With r2SCAN with spin–orbit coupling, we obtain for triclinic C10H10O4 [P-1] a r2SCAN E_g w/ SOC of 3.72 eV.
With r2SCAN with spin–orbit coupling, we obtain for CaYAl3O7 [P21] a r2SCAN E_g w/ SOC of 4.97 eV.
With r2SCAN with spin–orbit coupling, we obtain for RhAsSe [P213] a r2SCAN E_g w/ SOC of 1.07 eV.
With r2SCAN with spin–orbit coupling, we obtain for orthorhombic Ge4Se9 [Pca21] a r2SCAN E_g w/ SOC of 1.67 eV.
Calculations on AuIrSe2 [R-3m] with r2SCAN with spin–orbit coupling yield a r2SCAN E_g w/ SOC of 0.79 eV.
Calculations on orthorhombic Ag4ClF3 [Pmmn] with r2SCAN with spin–orbit coupling yield a r2SCAN E_g w/ SOC of 0.29 eV.
In experiments on Sc2Se3 (Fddd), the band gap is 2.13 eV. Calculations on monoclinic Sc2Se3 [C2/c] with r2SCAN with spin–orbit coupling yield a r2SCAN E_g w/ SOC of 0.81 eV.
As measured, Bi4O5Br2 (monoclinic, P21) has a band gap of 2.27 eV (powder, nanostructure, UV-Vis diffuse reflectance). Calculations on monoclinic Bi4O5Br2 [P21] with r2SCAN with spin–orbit coupling yield a r2SCAN E_g w/ SOC of 2.73 eV.